Crystal; Space group; Case; Method; Remark; Result; measured
TiO2-II; Pbcn; under biaxial strain of +1.2% in the (010) plane; PBEsol; -; "lattice constant a 4.596 Å; lattice constant b 5.432 Å; lattice constant c 4.944 Å; density 4.298 g/cm³; mean distance to the nearest neighbour 1.881 Å; shortest distance from Ti to its first shell of neighbours 1.881 Å"; "TiO2 (Pbcn): a = 4.531, b = 5.501, c = 4.906 Å (powder, on the paper's own axes); unstrained TiO2 (srilankite, Pbcn): density 4.39 g/cm³"
CrTaC2; R-3m; -; SevenNet-0 (machine-learned potential); without LO-TO splitting; top optical phonon 659 cm⁻¹; -